DFT results

When CoMgSb (F-43m) is calculated with HISS, the DOS within ~0.2 eV of EF is 0.549 states/eV per atom and the avg. Fermi velocity vF is 7.384 10⁵ m/s.

When Ca4GeP (P4/mmm) is calculated with r²SCAN, the mean atomic volume is 28 Å3/atom.

When CoSnTa (F-43m) (using the VCoSn cell parameters) is calculated with DD-RSH-CAM, the calculated minimum vertical band gap is 1.453 eV and the highest spin magnetic moment among all atomic sites is 0.000 μB.

When germanium(II) oxide (Imm2) is calculated with LDA, the frequency of the lowest Γ-point optical mode (negative values denote imaginary frequencies) is 127.3 cm-1.

We ran rVV10 on Br6F3Lu2Y (C2/m) and found that its incompressibility is 27 GPa.

When silver aluminium telluride (P-4m2) is calculated with LDA, the elastic-constant Debye temperature TD is 192.6 K.

When Pd3Sn (Pmmn) is calculated with PET-MAD-S 1.6 (machine-learned potential), the frequency of the lowest Γ-point optical mode (negative values denote imaginary frequencies) is 51.39 cm-1.

When AuBa2 (P-3m1) ([11-20]–[0001] shear strain: +4.5%) is calculated with vdW-DF2 (remark: without LO-TO splitting), the highest Γ-point phonon frequency is 80 cm-1.

We ran PBEsol on C5Si4Sn (R3m) and found that its hole conductivity effective mass (directional harmonic mean) is 0.589 m_0, its isotropic shear modulus μ (Hill approximation) is 151.2 GPa, its Hill Young's modulus EH is 361.4 GPa, its elastic constant C11 is 425.5 GPa and its elastic constant C12 is 93.45 GPa.

When Au4ScZr3 (I4mm) is calculated with r²SCAN, the mean atomic volume is 20 Å3/atom.

When CdSe2Te6Zn7 (Pmm2) (under biaxial strain of -0.8% in the (010) plane) is calculated with r²SCAN, the frequency of the lowest Γ-point optical mode (negative values denote imaginary frequencies) is 31.89 cm-1, the average high-frequency dielectric constant is 7.547 and the zero-frequency electronic refractive index (directional average) is 2.747.

When Br3Cl3Hg4I2 (Fmm2) is calculated with HLE17, the CBM effective mass is 0.36 m_0.

We ran r²SCAN on rock-salt InP (Fm-3m) (-0.5% biaxial strain in the (110) plane) (remark: without LO-TO splitting) and found that its highest Γ-point phonon frequency is 170 cm-1. In the lab, unstrained InP (zinc blende, F-43m) shows a highest zone-centre phonon of 305 cm⁻¹ (single crystal, 300 K, Raman scattering).

We ran r²SCAN on K2O4SiSr (I-42m) and found that its CBM effective mass is 0.49 m_0.

When Li2LuO6I (R-3) (at 8 GPa) is calculated with PBEsol, the mean atomic volume is 11 Å3/atom.

We ran HSE06 on Ge7Si3Sn2 (P3m1) and found that its ΔEf is 0.1 eV atom⁻¹.

We ran optB88-vdW on Au3RbSi (R3m) (under biaxial strain of +0.5% in the (11-20) plane) and found that its E_strain is 0.320 meV per atom and its average in-plane stress (σxx + σyy)/2 (tensile > 0) is 0.432 GPa.

When BiGeNd (Cmcm) is calculated with SevenNet-l3i5 (machine-learned potential), the frequency of the lowest Γ-point optical mode (negative values denote imaginary frequencies) is 38.74 cm-1.

We ran sX-LDA on CGaOSc (R-3m) (using the ScAlCO cell parameters) and found that its calculated band-gap energy is 1.1 eV.

We ran LAK on Li2Na2SeTe (P4mm) and found that its CBM effective mass is 0.30 m_0.

When CuTiW (I4mm) is calculated with PBEsol, the mean atomic volume is 14 Å3/atom.

When CdF4N4Zn (C2/m) is calculated with HSE06+D3(BJ), the ZnN2F2–CdN2F2 mixing energy (C2/m endmembers as reference) is 7.742 meV per atom.

We ran PBEsol on Au2Sc3Zn (P4/mmm) and found that its incompressibility is 104 GPa.

When GeSi3 (P-4m2) ((001) in-plane biaxial strain of +1.5%, no out-of-plane cell relaxation) is calculated with HSE06, the calculated minimum vertical band gap is 1.160 eV.

We ran PBEsol on Cu2GeLa2Mg2Si3 (C2) and found that its DOS within ~0.2 eV of EF is 0.414 states/eV per atom, its isotropic shear modulus μ (Hill approximation) is 50.07 GPa, its Hill Young's modulus EH is 125.8 GPa, its Poisson's ratio (Hill) is 0.256, its vL (polycrystal) is 5.320 km/s and its polycrystalline shear wave velocity is 3.046 km/s.

We ran optB88-vdW on LaMg3 (P6_3/mmc) and found that its ΔEf is -0.1 eV atom⁻¹. As measured, LaMg3 (Fm-3m) has a formation enthalpy of -53.6 kJ/mol.

When AlAs2Ga3Sb2 (Pmm2) is calculated with PBEsol, the frequency of the lowest Γ-point optical mode (negative values denote imaginary frequencies) is 46.54 cm-1.

We ran PET-OMat-S (machine-learned potential) on Al5N2P2Sb (R3m) (uniaxially strained by +0.75% along [11-20]) and found that its mean atomic volume is 18 Å3/atom.

When Co4Sb4Se3Te (R3) is calculated with HSE06, the highest zone-center phonon frequency of the computed cell is 302.7 cm-1.

When STe3Zr4 (Pm) is calculated with HSE06, the DOS within ~0.4 eV of EF is 0.329 states/eV per atom, the isotropic shear modulus μ (Hill approximation) is 51.46 GPa, the Hill Young's modulus EH is 130.7 GPa, the highest zone-center phonon frequency of the computed cell is 279.6 cm-1, the Poisson's ratio (Hill) is 0.269 and the vL (polycrystal) is 4.794 km/s.

We ran PET-MAD-S 1.6 (machine-learned potential) on body-centered cubic tungsten (uniaxially strained by +1.5% along [110]) and found that its E_strain is 3.296 meV per atom and its σ_uniaxial (tensile > 0) is 4.524 GPa.

When Zr2Si (P63/mmc) is calculated with PBEsol, the DOS within ~0.2 eV of EF is 0.395 states/eV per atom, the unscreened plasma energy averaged over polarisation directions is 2.479 eV, the c-axis Drude plasma frequency is 3.373 eV and the ρ0λ averaged over transport directions is 33.30 10⁻¹⁶ Ω m².